DFT results

## Ta₄N₅ (#87), (100) plane strained biaxially by -2%
PBEsol results
density of electronic states g(E) within roughly 0.2 eV on either side of the Fermi level: 0.172 states/eV per atom
strain energy: 22.28 meV per atom
average in-plane normal stress (+ tensile, − compressive): -16.48 GPa

## V₂CrS₄Se₂ (#156)
vdW-DF-C09 results
net magnetic moment μ: 0.15 μ_B/atom

## B11 TiAu, under uniaxial strain of +0.8% in the [001] direction
CHGNet 0.3.0 (machine-learned potential) results
remark: doubtful: it relaxed to a cell whose proportions differ from the given one's by over 8%
volume per atom: 17.3 A^3/atom
expt.: unstrained TiAu (Pm-3m): volume 17.23 Å³/atom (diffraction)

## Li₂MnSiSe₄ (#121), (001) plane strained biaxially by +0.75%
HSE06 results
strain perpendicular to the (001) plane: -0.897 %

## AuPd₂CuSn₂ (#156)
PET-OMat-S (machine-learned potential) results
lowest zone-center optical phonon frequency (negative if imaginary): 35.57 cm^-1

## C₁₆H₁₀ZnN₄O₂ (#2), under uniaxial strain of -2.4% in the [100] direction
SevenNet-l3i5+D3(BJ) (machine-learned potential) results
strain energy: 0.157 meV per atom
tension-positive uniaxial stress: -0.199 GPa

## TiMo₄Ge₃ (#139)
BEEF-vdW results
volume per atom: 15.5 A^3/atom

## AgCuSnTe₃ (#11)
PBEsol results
volume per atom: 25.3 A^3/atom